Compound; Space group; System; Method; Formation enthalpy [eV/atom]; experiment
CsNi3Te4; P6/mmm, no. 191; spin-unpolarized; r2SCAN+rVV10; -0.32; -
Ba2CuSe3; P4/nmm, no. 129; -; HSE06 hybrid DFT; -1.58; -
HfK4Te8Ti3; R-3m, no. 166; -; r2SCAN meta-GGA; -1.07; -
MnInSi; P21; -; r2SCAN meta-GGA; -0.19; -
Gd3In5O12; P31m; -; r2SCAN meta-GGA; -2.53; -
Ti3WN6; R3; -; r2SCAN meta-GGA; -1.17; -
Ca2O8V3; C2/m, no. 12; -; r2SCAN+U; -2.84; -
AlFe3NbSc; R3m, no. 160; -; r2SCAN meta-GGA; -0.20; -
Lu2ZnO4; Fd-3m; -; r2SCAN meta-GGA; -3.08; -
H2Ni16O17; P-3m1, no. 164; -; r2SCAN+U+rVV10; -1.22; -
F7FeZr; P42/n, no. 86; -; r2SCAN+U+rVV10; -3.38; -
FePd6Pt; Fm-3m, no. 225; -; r2SCAN meta-GGA; -0.09; -
RbFe3Mo2O11; P321; -; r2SCAN+U; -1.82; -
Fe2NiSe3; P-1, no. 2; -; r2SCAN+rVV10; -0.33; -
LiNbO8Ta2; Cmmm, no. 65; -; r2SCAN meta-GGA; -2.74; -
Fe3Ge; I4/mmm, no. 139; -; r2SCAN meta-GGA; -0.03; -
BiIn5Se; Pm, no. 6; -; r2SCAN+rVV10; -0.15; -
Na2WS4; Fd-3m; -; HSE06 hybrid DFT; -0.83; -
SrScAlTiO6; Pc; -; r2SCAN meta-GGA; -3.43; -
BiGaMn2Te4Zn2; Imm2, no. 44; -; r2SCAN+rVV10; -0.39; -
AlBiO6Ra2; Fm-3m, no. 225; -; r2SCAN meta-GGA; -2.33; -
CuY; I41/amd, no. 141; -; r2SCAN meta-GGA; -0.21; CuY (Pm-3m): formation enthalpy = -39 kJ/mol
Co3SiY; P4/nmm, no. 129; -; r2SCAN meta-GGA; -0.42; -
Mg5B4; R-3m; -; r2SCAN meta-GGA; -0.11; -